DFT results

TiCoNi2Al2 (Cmmm), (010) surface, 12.4 Å film by GGA-PBEsol → N(E) within ~0.2 eV of EF 0.499 states/eV per atom
monoclinic AuIn₆Bi₂ (P2/m, monoclinic) by WC → N(E) within ~0.2 eV of EF 0.453 states/eV per atom
trigonal CrMoCN (11-20) surface (P3m1, trigonal), 4.2 Å slab by r2SCAN+rVV10 → N(E) within ~0.2 eV of EF 0.578 states/eV per atom
tetragonal SmAuBi₂ (100) surface (P4/nmm, tetragonal), 4.6 Å slab by GGA-PBEsol → N(E) within ~0.2 eV of EF 2.659 states/eV per atom, near-EF spin polarization 87.71 %, largest atomic spin magnetic moment 5.489 μ_B
cubic CuGaGe (110) surface (F-43m, cubic), 8.2 Å slab by GGA-PBEsol → N(E) within ~0.2 eV of EF 0.294 states/eV per atom
Tl2CrF6 (P-3m1) by WC → N(E) within ~0.2 eV of EF 0.746 states/eV per atom, near-EF spin polarization 100 %, largest atomic spin magnetic moment 1.905 μ_B
rhombohedral Ti₂PdCu₂Zn₂ (10-11) surface (R-3m, rhombohedral), 3.6 Å slab by r²SCAN → N(E) within ~0.2 eV of EF 0.617 states/eV per atom, near-EF spin polarization 9.32 %, largest atomic spin magnetic moment 0.993 μ_B
rhombohedral VTi₃C₃N (11-20) surface (R3m, rhombohedral), 6.0 Å slab by GGA-PBEsol → N(E) within ~0.2 eV of EF 0.488 states/eV per atom
tetragonal CoPt (001) surface (P4/nmm, tetragonal), 14.4 Å slab by DFT-LDA → N(E) within ~0.2 eV of EF 1.185 states/eV per atom, near-EF spin polarization -43.30 %, largest atomic spin magnetic moment 1.766 μ_B
Mn2Pt5Zn, (100) film, about 8 Å thick ({110} on the underlying cubic axes), with Cr for the outermost Mn by BEEF-vdW → N(E) within ~0.2 eV of EF 0.899 states/eV per atom, near-EF spin polarization 41.90 %, largest atomic spin magnetic moment 3.796 μ_B
tetragonal Cu₈Si (100) surface (I4/mmm, tetragonal), 15.0 Å slab by GGA-PBEsol → N(E) within ~0.2 eV of EF 0.304 states/eV per atom
Ca2Zn2SiGe (P-6m2) by DFT-LDA → N(E) within ~0.2 eV of EF 0.264 states/eV per atom
tetragonal tantalum diboride (I4₁/amd, tetragonal) by GGA-PBEsol → N(E) within ~0.2 eV of EF 0.298 states/eV per atom, arithmetic mean of the Voigt and Reuss shear moduli 217.4 GPa, Hill-averaged Young's modulus 532.2 GPa, single-crystal elastic constant C11 555.7 GPa, single-crystal elastic constant C12 206.7 GPa, single-crystal elastic constant C13 179.3 GPa; vs measured: TaB2 (P6/mmm): shear modulus = 228 GPa (powder), Young's modulus = 550 GPa
monoclinic Ru₂O₅ (100) surface (C2/m, monoclinic), 7.7 Å slab by BEEF-vdW → N(E) within ~0.2 eV of EF 0.624 states/eV per atom
cubic TiMnRhCo (F-43m, cubic) by r²SCAN → N(E) within ~0.2 eV of EF 0.369 states/eV per atom, average Fermi velocity 3.338 10⁵ m/s, near-EF spin polarization 66.29 %, largest atomic spin magnetic moment 3.709 μ_B
NaCl-type plutonium bismuthide by MS-PBEl (remark: not the ground state) → N(E) within ~0.2 eV of EF 3.604 states/eV per atom, average Fermi velocity 0.816 10⁵ m/s, near-EF spin polarization 94.72 %, largest atomic spin magnetic moment 5.105 μ_B; vs measured: ordered moment = 0.5 μB (for Pu)
MoCr, thin film exposing the (010) face, thickness ≈ 11 Å, indexed as {110} in the underlying cubic cell by SOGGA → N(E) within ~0.2 eV of EF 0.946 states/eV per atom
Sc₅HfN₄, thin film exposing the (100) face, ≈13-Å-thick layer with the outermost Sc substituted by In, indices in the ordered crystal's lattice basis by GGA-PBEsol → N(E) within ~0.2 eV of EF 0.316 states/eV per atom
orthorhombic Pd₂NiTe₂ (010) surface (Ibam, orthorhombic), 22.5 Å slab by GGA-PBEsol → N(E) within ~0.2 eV of EF 0.539 states/eV per atom
Pt5NiCu6 (Immm), (001) surface, 5.7 Å film by r²SCAN (remark: doubtful) → N(E) within ~0.2 eV of EF 0.706 states/eV per atom
ZrSi2-type hafnium digermanide (100) surface, 9.5 Å slab by r²SCAN → N(E) within ~0.2 eV of EF 0.484 states/eV per atom
orthorhombic LaSc₂Ga₄ (001) surface (Immm, orthorhombic), 8.8 Å slab by r2SCAN+SOC → N(E) within ~0.2 eV of EF 0.458 states/eV per atom
Ni2InSn2 (Pmmn) by GGA-PBEsol (remark: doubtful) → N(E) within ~0.2 eV of EF 0.361 states/eV per atom
tetragonal ScHfIr₂ (100) surface (I4/mmm, tetragonal), 6.6 Å slab by r²SCAN → N(E) within ~0.2 eV of EF 0.576 states/eV per atom